Simulation summary

## Ba2V4Te3O18 in C2/c
rev-vdW-DF2 results
formation energy per atom: -2.2 eV/atom

## Li2WO4 in R-3
vdW-DF3-opt2 results
formation energy per atom: -2.4 eV/atom
expt.: formation enthalpy = -1603.7 kJ/mol, or -2.3745 eV/atom (hexagonal, 298 K)

## α-Li2O
vdW-DF2 results
formation energy per atom: -2.2 eV/atom
expt.: formation enthalpy = -599.1 kJ/mol (anti-CaF2 type)

## tetragonal Na3PS4
rev-vdW-DF2 results
formation energy per atom: -0.9 eV/atom

## Heusler Ni2MnSn in Fm-3m
PBE0 results
formation energy per atom: -0.3 eV/atom
expt.: formation enthalpy = -119 kJ/mol (give or take 0.03, by high-temperature direct reaction calorimetry)

## filled skutterudite LaFe4Sb12
BLYP results
formation energy per atom: -0.1 eV/atom

## gamma-Ag2WO4
revTPSS results
formation energy per atom: -1.1 eV/atom
expt.: Ag2WO4 (phase not stated): formation enthalpy = -221.2 kcal/mol (298 K)

## tetragonal CsPb2Br5 in I4/mcm
PBE0 results
formation energy per atom: -1.3 eV/atom

## β-AgI in P63mc
AM05 results
formation energy per atom: -0.2 eV/atom
expt.: formation enthalpy = -14.9 kcal/mol (hexagonal)

## brucite (Mg(OH)2), on the r2SCAN+rVV10 structure
RPA results
formation energy per atom: -1.9 eV/atom
expt.: formation enthalpy = -924.7 kJ/mol (trigonal, 298 K)

## cattierite (CoS2)
LDA results
formation energy per atom: -0.6 eV/atom
expt.: formation enthalpy = -153.1 kJ/mol (298 K)

## Tl3AsSe3 in R3m
AM05 results
formation energy per atom: -0.3 eV/atom

## Na2Be4(B2O5)(BO3)2 in P1
r²SCAN+D3 results
formation energy per atom: -2.7 eV/atom

## Heusler Mn2VGa in Fm-3m
r²SCAN+D3 results
formation energy per atom: -0.3 eV/atom

## vacancy-ordered double perovskite Cs2TeI6
SCAN results
formation energy per atom: -0.9 eV/atom

## Ti3AlC2 MAX phase
r²SCAN+D3 results
formation energy per atom: -0.9 eV/atom

## Sc5Ga3 in P63/mcm
BEEF-vdW results
formation energy per atom: -0.5 eV/atom
expt.: formation enthalpy = -475.2 kJ/mol, or -0.6156 eV/atom (powder, 298 K, direct synthesis calorimetry)

## Cu2O(SO4) in C2/m
RPBE results
formation energy per atom: -0.8 eV/atom
expt.: formation enthalpy = -927.6 kJ/mol (298 K)

## cubic Laves phase HfV2
LDA results
formation energy per atom: 0.0 eV/atom

## alpha-Ta5Si3 in I4/mcm
PBEsol results
formation energy per atom: -0.7 eV/atom
expt.: formation enthalpy = -76 kcal/mol, or -0.412 eV/atom (298 K)

## BiO(IO3) in Pca21
SCAN results
formation energy per atom: -0.8 eV/atom

## CsCdAuS2 in Cmme
vdW-DF2 results
formation energy per atom: -0.9 eV/atom

## CsPbI2Br in Pnma
r²SCAN-L results
formation energy per atom: -1.3 eV/atom

## rocksalt CaS
PBEsol results
formation energy per atom: -2.2 eV/atom
expt.: formation enthalpy = -480 kJ/mol (298 K)